Calculated properties

GaScO3 (R3c) (under uniaxial strain of -2% in the [0001] direction) was studied in GW (G0W0@PBE), where its computed direct band gap equals 5.664 eV.
Ge2As2Te5 (P-3m1) (+2.4% (0001) biaxial strain) was studied in HSE03 (remark: doubtful: the step to a band edge, which was taken from another method's bands, may not hold here), where its computed direct band gap equals 0.530 eV.
B3N2P (Imm2) (under +4.5% shear between [001] and [100]) was studied in PBE+D3, where its computed direct band gap equals 0.856 eV.
Cd3S2Se (Cm) (-2.25% (100) biaxial strain) was studied in LDA (VWN), where its computed direct band gap equals 0.604 eV.
Within PBEsol, CaZrO2I2 (P4mm) is found to have a computed direct band gap of 2.247 eV.
Cd4SeS3 (P-43m) was studied in HSE06@PBE, where its computed direct band gap equals 1.818 eV.
Within LDA, Sn2BiNbO6 (Pmm2) (on the lattice of Pb2BiNbO6) is found to have a computed direct band gap of 1.697 eV.
Al6PAs3Sb2 (Cm) was studied in r²SCAN+rVV10, where its computed direct band gap equals 1.317 eV.
Within PBE0, Ag3RbO2 (P-3m1) is found to have a computed direct band gap of 3.285 eV.
WSeTe (P63mc) (under uniaxial strain of +2% in the [11-20] direction) was studied in HSE06@PBE, where its computed direct band gap equals 1.818 eV.
Within PBEsol, Mg2AsCl (P3m1) (-2.4% (0001) biaxial strain) is found to have a computed direct band gap of 0.937 eV.
Within PBE0@PBE, BiLi6RbO6 (R-3m) is found to have a computed direct band gap of 3.718 eV.
GaInN2 (P3m1) was studied in PBE0@PBE, where its computed direct band gap equals 1.999 eV. As measured, In0.5Ga0.5N (alloy, wurtzite, P63mc) has a band gap of 1.75 eV (film, 295 K, optical absorption).
Within MS2, a two-dimensional structure of SnGeSe2 is found to have a computed direct band gap of 1.196 eV.
Within PBE0, ScLaSi2O7 (C2) (12 GPa) is found to have a computed direct band gap of 7.830 eV.
ThO2 (I41/amd) was studied in PBE0, where its computed direct band gap equals 5.340 eV. Measurements on ThO2 (Fm-3m) find a band gap of 5.75 eV.
Within PBE0, HfZrO4 (P-4m2) (+4.5% shear strain between [001] and [110]) is found to have a computed direct band gap of 6.838 eV.
Within HSE06@PBE, GeZn5O6 (P3m1) is found to have a computed direct band gap of 2.329 eV.
Within PBEsol, CO2 (P6222) (3 GPa) is found to have a computed direct band gap of 6.491 eV.
Cd6S2Se3Te (P31m) was studied in PBE+D3, where its computed direct band gap equals 0.819 eV.
Pb2SnTiO6 (I4/m) was studied in LDA, where its computed direct band gap equals 2.086 eV.
Within PBE, ZnBe3O4 (I-42m) is found to have a computed direct band gap of 4.311 eV.
Within rSCAN, GaB2N3 (Imm2) (+1.6% (001) biaxial strain) is found to have a computed direct band gap of 3.619 eV.
Within LDA, Mg4SeTe3 (P3m1) (-0.5% biaxial strain in the (0001) plane) is found to have a computed direct band gap of 1.906 eV.
Within PBEsol, GaInYN3 (C2/m) (12 GPa) is found to have a computed direct band gap of 1.264 eV.
Within PBEsol, HfGeSi2O8 (Imm2) (20 GPa) is found to have a computed direct band gap of 3.193 eV.
Within HSE06, SnPbSTe (C2/m) is found to have a computed direct band gap of 0.500 eV.
Within GW (G0W0@PBEsol), Ge2Si (Imm2) (2 GPa) is found to have a computed direct band gap of 1.471 eV.
ZnCdO2 (P3m1) (under +3% shear between [0001] and [1-100]) was studied in PBE0, where its computed direct band gap equals 1.957 eV.
Within HSE06@PBE, AlGaPSb (Pm) is found to have a computed direct band gap of 0.798 eV.
Al2Ga2ScN5 (R3m) (10 GPa) was studied in LDA, where its computed direct band gap equals 3.081 eV.
Within PBE0@PBE, NbTaRb2O6 (Pm) (at the lattice parameters of K2TaNbO6) is found to have a computed direct band gap of 4.710 eV.